DFT results

compound, symmetry, theory, result, measured
Cu5 Ge1 Na10 O20 Ti4, C2/m, "HSE06, on the structure from r²SCAN+U", ε_inf 3.95, -
Cu1 Sc1 Te2, I-42d, HSE06+D3, ε_inf 7.69; min. optical phonon freq. (Γ point) 40 cm-1; maximum phonon frequency ω_max at Γ (with NAC) 277 cm-1, -
Ge3 S8 Si1, C2, DFT-r2SCAN, ε_inf 4.78, -
Ba1 O4 Tl2, P2_1/m, r²SCANh, ε_inf 4.65; min. optical phonon freq. (Γ point) 45 cm-1; maximum phonon frequency ω_max at Γ (with NAC) 502 cm-1, -
F5 Ho1 K2, Pnma, r²SCAN0, ε_inf 2.02; min. optical phonon freq. (Γ point) 55 cm-1; maximum phonon frequency ω_max at Γ (with NAC) 469 cm-1, -
Na2Mg2Al(PO4)3, C2, DFT-r2SCAN, ε_inf 2.16; wavenumber of the softest optical phonon 68 cm-1; maximum phonon frequency ω_max at Γ (with NAC) 1200 cm-1; inverse effective dielectric constant (1/ε∞ − 1/ε_0) 0.251, -
Ge3 Hf4 O16 Rb4, P1, r²SCANh, ε_inf 2.46; min. optical phonon freq. (Γ point) 23 cm-1; maximum phonon frequency ω_max at Γ (with NAC) 862 cm-1, -
Na2Hf3O6(O2), P21/m, r²SCAN0, ε_inf 2.69; min. optical phonon freq. (Γ point) 49 cm-1; maximum phonon frequency ω_max at Γ (with NAC) 955 cm-1, -
Ba1 O3 S1, R3m, DFT-r2SCAN, ε_inf 3.04; min. optical phonon freq. (Γ point) 91 cm-1; maximum phonon frequency ω_max at Γ (with NAC) 995 cm-1; average frequency of the IR-active modes 126 cm-1, -
wurtzite LiBr, -, DFT-r2SCAN, ε_inf 2.65; min. optical phonon freq. (Γ point) 46 cm-1; maximum phonon frequency ω_max at Γ (with NAC) 381 cm-1; average frequency of the IR-active modes 285 cm-1, LiBr (Fm-3m): electronic permittivity = 3.17
Hf3 O8 Zr1, P1, DFT-r2SCAN, ε_inf 4.62; wavenumber of the softest optical phonon 112 cm-1; maximum phonon frequency ω_max at Γ (with NAC) 804 cm-1, -
O4 Se1 Te1, Ima2, HSEsol, ε_inf 4.07; min. optical phonon freq. (Γ point) 28 cm-1; maximum phonon frequency ω_max at Γ (with NAC) 893 cm-1, -
KNa2AgAu2Se3, C2/m, r²SCANh, ε_inf 4.49; min. optical phonon freq. (Γ point) -12 cm-1; maximum phonon frequency ω_max at Γ (with NAC) 258 cm-1, -
Ga2 In1 N3, Cmc2_1, r²SCANh, ε_inf 5.72; min. optical phonon freq. (Γ point) 117 cm-1; maximum phonon frequency ω_max at Γ (with NAC) 721 cm-1, "Ga2 In1 N3 (alloy, P63mc): electronic permittivity = 5.48 (film, NIR-UV spectroscopic ellipsometry)"
Hg2 O4 W1, C2/c, r²SCANh, ε_inf 5.29; min. optical phonon freq. (Γ point) 45 cm-1; maximum phonon frequency ω_max at Γ (with NAC) 939 cm-1, -
In2AlN3, Cmc21, r²SCANh, ε_inf 5.69; min. optical phonon freq. (Γ point) 108 cm-1; maximum phonon frequency ω_max at Γ (with NAC) 767 cm-1, -